Simulation summary

delafossite PdCoO2 (#166), pressure: 10 GPa / HISS / calculated band gap: 0.00 eV; vs experiment: PdCoO2 (R-3m) at ambient pressure: band gap = 0 eV (a metal, no gap)
KRhTe2 (potassium rhodium telluride) (#164) / MACE-MPA-0 (machine-learned potential) / bulk modulus: 44 GPa
CaPtN (calcium platinum nitride) (#131) / optB88-vdW (remark: without LO-TO splitting) / highest zone-center phonon frequency: 869 cm-1
ZnInGaSeS2Te (P1) / PET-OMAD-S+D3(BJ) (machine-learned potential) / volume: 24.1 Å³/atom
Co2NiZnN (cobalt nickel zinc nitride) (#123) / hybrid DFT (HSE06) / density of states within about 0.2 eV of the Fermi level: 0.149 states/eV per atom / spin polarisation near the Fermi level: -32.47 % / shear modulus (Hill average): 72.07 GPa / Young's modulus (Hill average): 189.1 GPa / elastic constant C11: 319.2 GPa / elastic constant C12: 77.35 GPa
CuBiW2O8 (copper bismuth tungsten oxide) (#1) / hybrid DFT (HSE06) / volume: 13.5 Å³/atom; vs experiment: volume = 13.12 Å³/atom (diffraction)
intermetallic MgSrAu2Zn2 (#164) / HSE12 / density of states within about 0.2 eV of the Fermi level: 0.291 states/eV per atom
germanium diselenide (GeSe2) (#92) / DFT (r2SCAN) / volume: 27.9 Å³/atom
WFe3Si2 (tungsten iron silicide) (#123), +1.5% [100] uniaxial strain / DFT (r2SCAN) / lowest optical phonon at the zone centre (negative if imaginary): 128.8 cm⁻¹
intermetallic SrMg2InSn (#107), [110]–[001] shear strain: +3.6% / DFT (PBEsol) / density of states within about 0.2 eV of the Fermi level: 0.268 states/eV per atom / energy relative to the unstrained cell: 3.574 meV/atom / shear stress: 1.151 GPa
Cs2Na2OIBr (#107) / r²SCAN+D3(BJ)-ATM / lowest optical phonon at the zone centre (negative if imaginary): 32.76 cm⁻¹ / mean electronic relative permittivity: 3.082 / long-wavelength refractive index (mean over directions): 1.756 / birefringence (extraordinary less ordinary index): 0.096
Cd2MgZn3Se6 (cadmium magnesium zinc selenide) (#1), keeping the Cd2MgZn3S6 lattice / DFT (r2SCAN) / mean distance to the nearest neighbour: 2.384 Å / mean distance from the Se site to its 4 nearest neighbours: 2.425 Å
rock-salt HfN (Fm-3m), +3.6% shear strain between [110] and [001] / LAK / density of states within about 0.2 eV of the Fermi level: 0.294 states/eV per atom / mean Fermi velocity: 10.99 10⁵ m/s / energy relative to the unstrained cell: 5.454 meV/atom / shear stress: 4.205 GPa
tetragonal rutile tin dioxide / AM05 / volume: 12.2 Å³/atom; vs experiment: volume = 11.92 Å³/atom (diffraction)
intermetallic TiRhAg2 (#139) / DFT (PBEsol) / bulk modulus: 171 GPa
L21 YPd2Sn, pressure: 5 GPa / DFT (PBEsol) / lowest optical phonon at the zone centre (negative if imaginary): 79.07 cm⁻¹ / electron-phonon coupling constant λ: 1.109 / electrons' mean free path at 300 K: 2.587 nm; vs experiment: YPd2Sn (Fm-3m) at ambient pressure: electron–phonon coupling constant = 0.7 (polycrystal, by McMillan's formula, inverted McMillan formula from Tc and the Debye temperature)
Ti3O (titanium oxide) (#167), keeping the Zr3O lattice / DFT (PBEsol) / lowest optical phonon at the zone centre (negative if imaginary): 87.34 cm⁻¹
Sr3Ga2S6 (strontium gallium sulfide) (#139) / hybrid DFT (HSE06) / formation energy: -1.49 eV/atom
intermetallic Cu2Au7 (#162) / PET-OMat-S (machine-learned potential) / shear modulus (Hill average): 16.58 GPa / Young's modulus (Hill average): 47.75 GPa / elastic constant C11: 152.7 GPa / elastic constant C12: 120.8 GPa / elastic constant C13: 120.7 GPa / elastic constant C33: 176.1 GPa
Ti2PtRhCu2Al2 (P-4m2) / DFT (r2SCAN) / volume: 14.0 Å³/atom
intermetallic NiAg2In4 (#166) / hybrid DFT (HSE06) / lowest optical phonon at the zone centre (negative if imaginary): 58.95 cm⁻¹
Nb2Fe (I4/mcm) / hybrid DFT (HSE06) / density of states within about 0.2 eV of the Fermi level: 0.608 states/eV per atom
MgAg2SnSSe3 (Cm) / MS2 / hole mass (harmonic mean over directions): 0.290 m_e
K2NiF4-type strontium orthotitanate / r²SCAN+D3(BJ)-ATM / lowest optical phonon at the zone centre (negative if imaginary): 119.8 cm⁻¹ / mean electronic relative permittivity: 4.554 / long-wavelength refractive index (mean over directions): 2.134 / birefringence (extraordinary less ordinary index): -0.052; vs experiment: electronic permittivity = 4.5 (powder, infrared reflectivity fit)